compound; space group; system; measured; theory; remark; result
Co₃Pd; P6̄m2; -; -; MACE-MPA-0 (machine-learned potential); -; "elastic constant C44 70.49 GPa; Poisson's ratio (Hill average) 0.302; longitudinal speed of sound in a polycrystal 5.634 km/s; transverse speed of sound in a polycrystal 3.000 km/s; elastic Debye temperature 433.5 K"
Zr₃Ag; Pm3̄m; -; -; DFT-PBEsol; -; "lattice constant a 4.343 Å; density 7.733 g/cm³; mean distance to the nearest neighbour 3.071 Å"
CdHgS2; P3m1; +2% uniaxial strain along [0001]; -; DFT-PBE; without LO-TO splitting; top optical phonon 270 cm-1
AlZr; P6̄m2; -; -; DFT-PBE; -; volume 20.1 Å³/atom
ZnTlAlO₄; R3m; -; -; DFT-PBE; -; "lattice constant a 3.359 Å; lattice constant c 26.22 Å; density 7.016 g/cm³; mean distance to the nearest neighbour 1.979 Å"
TiSiO4; P2; -2.4% uniaxial strain along [010]; -; PBEsol+U; -; mean electron mass 1.89 m_e
MnFePtNi; Pmm2; -; -; RPBE; doubtful; "density of states within about 0.4 eV of the Fermi level 0.925 states/eV per atom; largest spin moment on one atom 3.566 μB"
HfC; P6₃mc; -; HfC (Fm-3m): density = 12.7 g/cm³ (ceramic, 298 K); DFT-PBE; -; "density 10.03 g/cm³; mean distance to the nearest neighbour 2.161 Å; lattice constant a 3.665 Å; lattice constant c 10.85 Å; mean distance from the Hf site to its 4 nearest neighbours 2.181 Å"
YSc2Ga2N5; R3m; -; -; MACE-MPA-0 (machine-learned potential); without LO-TO splitting; top optical phonon 581 cm-1
InAlBN₃; P3m1; -; -; GW (G0W0 from PBE); -; calculated band gap 1.98 eV
BaCuSF; P4/nmm; -; -; WC; -; hole mass (harmonic mean over directions) 0.899 m_e
L12 AuAg₃; -; -; -; DFT-PBE; -; "elastic constant C44 41.15 GPa; Poisson's ratio (Hill average) 0.374; longitudinal speed of sound in a polycrystal 3.396 km/s; transverse speed of sound in a polycrystal 1.523 km/s; elastic Debye temperature 195.9 K"
K₂CdF₂Cl₂; P4/mmm; -; -; DFT (LDA); -; mean electron mass 0.42 m_e
ZnAl₂; P3̄m1; -; -; PET-OMAD-S (machine-learned potential); -; energy of formation 0.01 eV/atom
NiSbSe4; P2/m; -; -; DFT-PBEsol; -; "shortest distance from Ni to its first shell of neighbours 2.419 Å; longest distance from Ni to its first shell of neighbours 2.474 Å"
AgCu₅I₆; Pm; -; -; HSE06+D3(BJ); -; calculated smallest direct gap 2.505 eV
Si5C4Ge; R3m; -; -; PET-OMat-S (machine-learned potential); doubtful: it includes the strain energy of another functional's geometry; energy of formation -0.02 eV/atom
TiNiSi4; R-3m; +0.5% uniaxial strain along [11-20]; -; DFT-PBEsol; -; "lattice constant c 22.62 Å; density 4.187 g/cm³; mean distance to the nearest neighbour 2.351 Å; shortest distance from Ti to its first shell of neighbours 2.576 Å; longest distance from Ti to its first shell of neighbours 2.736 Å; mean transverse strain -0.154 %"
SnSi₅C₄Ge₂; P3m1; -; -; DFT-r2SCAN; -; volume 14.4 Å³/atom
Sb₂SeTe₂; -; two-dimensional crystal, strained +1.5% along both in-plane axes; -; DFT (LDA); without LO-TO splitting; top optical phonon 181 cm-1
BaFe₂TiO₆; R3; +2% [0001] uniaxial strain; -; SCAN; -; net moment 0.00 μB/atom
ordered Cd₀.₂₅Zn₀.₇₅O; P3m1; -; -; DFT (LDA); without LO-TO splitting; top optical phonon 597 cm-1
Sc₃Y₂AlN₆; C2/m; -; -; DFT-PBEsol; -; "density 4.964 g/cm³; mean distance to the nearest neighbour 2.215 Å; lattice constant a 10.62 Å; lattice constant b 3.200 Å; lattice constant c 9.239 Å; β of the conventional cell 115.5 °"
B1 LiCl; -; -; volume = 17.00 Å³/atom (diffraction); DFT (LDA); -; volume 15.3 Å³/atom
SiSn; P-3m1; -; -; WC; -; density of states within about 0.2 eV of the Fermi level 0.301 states/eV per atom
α-Si₃N₄; -; biaxial ε∥ = +1.2%, (0001) plane; -; SevenNet-0+D3(BJ) (machine-learned potential); -; "energy relative to the unstrained cell 4.473 meV/atom; mean in-plane stress, positive in tension 5.582 GPa"
Ge₄SnC₃; P3m1; biaxial ε∥ = +1.5%, (0001) plane; -; DFT-PBE; -; volume 16.6 Å³/atom
ordered Sn₀.₅Ge₀.₅Se; -; two-dimensional crystal, uniaxial Δa/a0 = +2%, with a the shortest lattice vector; -; DFT (LDA); doubtful; ionization energy 4.78 eV
ordered Ga₀.₅Al₀.₅Sb; P4̄m2; -; -; MACE-MPA-0 (machine-learned potential); -; energy of formation -0.17 eV/atom
W₃SnSe₃Te₅; Pm; -; -; DFT (LDA); doubtful: it includes the strain energy of another functional's geometry; energy of formation -0.06 eV/atom
MnIrB2P2; P1; at 2 GPa; -; DFT-PBEsol; doubtful: the cells may differ in a second way, such as a distortion that only some of them made, so their differences needn't come from the stated change; "lattice constant a 3.387 Å; lattice constant b 4.068 Å; lattice constant c 5.049 Å; density 8.200 g/cm³; mean distance to the nearest neighbour 2.088 Å; shortest distance from Ir to its first shell of neighbours 2.147 Å"
Ba₂PbHf₃O₉; P4/mmm; biaxial ε∥ = -0.75%, (110) plane; -; DFT-PBE; -; mean electron mass 0.92 m_e